Within PET-OMat-S (machine-learned potential), Fe8Co (space group I4/mmm) is found to have an elastic modulus C44 of 105.4 GPa, a Poisson's ratio (Hill) of 0.247, a longitudinal wave velocity of the polycrystalline aggregate of 5.563 km/s, a polycrystalline shear wave velocity of 3.225 km/s and a ΘD (elastic) of 472.2 K.
Ti5MoCu2 (space group I4/mmm) was studied in MACE-MPA-0 (machine-learned potential), where its elastic modulus C44 equals 45.32 GPa, its Poisson's ratio (Hill) equals 0.346, its longitudinal wave velocity of the polycrystalline aggregate equals 5.068 km/s, its polycrystalline shear wave velocity equals 2.456 km/s and its ΘD (elastic) equals 329.0 K.
NbTiN (space group P4/nmm) (on the lattice of NbCrN) was studied in MACE-MPA-0 (machine-learned potential), where its elastic modulus C44 equals 116.2 GPa, its Poisson's ratio (Hill) equals 0.345, its longitudinal wave velocity of the polycrystalline aggregate equals 8.760 km/s, its polycrystalline shear wave velocity equals 4.262 km/s and its ΘD (elastic) equals 634.8 K.
Within PET-OMat-S (machine-learned potential), Ti2Si2WC5 (space group P3m1) is found to have an elastic modulus C44 of 39.15 GPa, a Poisson's ratio (Hill) of 0.338, a longitudinal wave velocity of the polycrystalline aggregate of 7.010 km/s, a polycrystalline shear wave velocity of 3.468 km/s and a ΘD (elastic) of 504.4 K.
ordered Ba0.5Sr0.5Te (space group P4/mmm) was studied in PET-OMAD-S (machine-learned potential), where its elastic modulus C44 equals 11.21 GPa, its Poisson's ratio (Hill) equals 0.262, its longitudinal wave velocity of the polycrystalline aggregate equals 3.299 km/s, its polycrystalline shear wave velocity equals 1.875 km/s and its ΘD (elastic) equals 182.6 K.
HgSe (space group R3m) was studied in PET-MAD-S 1.6 (machine-learned potential), where its elastic modulus C44 equals 10.59 GPa, its Poisson's ratio (Hill) equals 0.374, its longitudinal wave velocity of the polycrystalline aggregate equals 2.850 km/s, its polycrystalline shear wave velocity equals 1.277 km/s and its ΘD (elastic) equals 138.3 K. In experiments on HgSe (F-43m), the Poisson's ratio is 0.361 (isotropic average of measured elastic constants) and the Debye temperature is 151 K.
Within GFN1-xTB (tight binding), SnGe4Si7 (space group P3m1) is found to have an elastic modulus C44 of 30.62 GPa, a Poisson's ratio (Hill) of 0.299, an empirically estimated Vickers hardness of 5.359 GPa, a longitudinal wave velocity of the polycrystalline aggregate of 5.874 km/s, a polycrystalline shear wave velocity of 3.144 km/s and a ΘD (elastic) of 365.8 K.
MgCdRh8Zn4Si2 (space group I4/mmm) was studied in SevenNet-l3i5 (machine-learned potential), where its elastic modulus C44 equals 76.44 GPa, its Poisson's ratio (Hill) equals 0.355, its longitudinal wave velocity of the polycrystalline aggregate equals 5.067 km/s, its polycrystalline shear wave velocity equals 2.402 km/s and its ΘD (elastic) equals 333.1 K.
Within PET-OMat-S (machine-learned potential), Ni2Cu2Al3 (space group I4mm) is found to have an elastic modulus C44 of 103.9 GPa and a Poisson's ratio (Hill) of 0.339.
Within MACE-MPA-0 (machine-learned potential), MgYRh2Sn2 (space group P-3m1) (on the lattice of MgYRh2Ge2) is found to have an elastic modulus C44 of 72.70 GPa, a Poisson's ratio (Hill) of 0.358, a longitudinal wave velocity of the polycrystalline aggregate of 5.327 km/s, a polycrystalline shear wave velocity of 2.505 km/s and a ΘD (elastic) of 320.6 K.
Zn3N2 (space group P63/mmc) was studied in PET-OMAD-S (machine-learned potential), where its elastic modulus C44 equals 54.94 GPa, its Poisson's ratio (Hill) equals 0.322, its longitudinal wave velocity of the polycrystalline aggregate equals 5.924 km/s, its polycrystalline shear wave velocity equals 3.036 km/s and its ΘD (elastic) equals 448.0 K.
Within SevenNet-l3i5 (machine-learned potential), Au7Pt2 (space group P-31m) is found to have an elastic modulus C44 of 17.78 GPa, a Poisson's ratio (Hill) of 0.425, a longitudinal wave velocity of the polycrystalline aggregate of 3.167 km/s, a polycrystalline shear wave velocity of 1.141 km/s and a ΘD (elastic) of 148.9 K.
beta-Cr2N was studied in MACE-MPA-0 (machine-learned potential), where its elastic modulus C44 equals 146.6 GPa, its Poisson's ratio (Hill) equals 0.317, its longitudinal wave velocity of the polycrystalline aggregate equals 7.683 km/s, its polycrystalline shear wave velocity equals 3.979 km/s and its ΘD (elastic) equals 629.6 K.
Within MACE-MPA-0 (machine-learned potential), Cu6S3Se2Te (space group R3m) is found to have an elastic modulus C44 of 14.06 GPa, a Poisson's ratio (Hill) of 0.388, a longitudinal wave velocity of the polycrystalline aggregate of 4.051 km/s, a polycrystalline shear wave velocity of 1.731 km/s and a ΘD (elastic) of 214.2 K.
Within MACE-MPA-0 (machine-learned potential), LiGaSnSe4 (space group I-4) is found to have an elastic modulus C44 of 21.32 GPa, a Poisson's ratio (Hill) of 0.238, a longitudinal wave velocity of the polycrystalline aggregate of 2.982 km/s, a polycrystalline shear wave velocity of 1.749 km/s and a ΘD (elastic) of 191.5 K.
Within EAM (force field), CoNi3 (space group P4/nmm) is found to have an elastic modulus C44 of 118.0 GPa, a Poisson's ratio (Hill) of 0.307, a longitudinal wave velocity of the polycrystalline aggregate of 5.668 km/s, a polycrystalline shear wave velocity of 2.993 km/s and a ΘD (elastic) of 448.4 K.